| Formula | Space group | System | Functional | Remark | Result | experiment |
|---|---|---|---|---|---|---|
| NbLiSO | No. 25 | uniaxially strained by -2.4% along [100], zero transverse strain | PBEsol | - | density of states N(E) averaged over approximately EF ± 0.2 eV 0.293 states/eV per atom; Fermi-surface average of vF 2.811 10⁵ m/s | - |
| Bi3Ca | No. 221 | - | PW91 | doubtful | density of states N(E) averaged over approximately EF ± 0.2 eV 0.463 states/eV per atom; Fermi-surface average of vF 9.554 10⁵ m/s | - |
| 1T-PtSe2 | P-3m1 | - | rev-vdW-DF2 | - | density of states N(E) averaged over approximately EF ± 0.2 eV 0.211 states/eV per atom | - |
| CaCu5-type LaCo5 | P6/mmm | +2% biaxial strain in the (0001) plane | vdW-DF2 | - | density of states N(E) averaged over approximately EF ± 0.2 eV 1.679 states/eV per atom; spin polarisation of the electronic states near the Fermi level -81.38 %; highest spin magnetic moment among all atomic sites 1.487 μB | unstrained LaCo5 (P6/mmm): ordered moment 1.6 μB (for Co, 293 K, time-of-flight neutron powder diffraction) |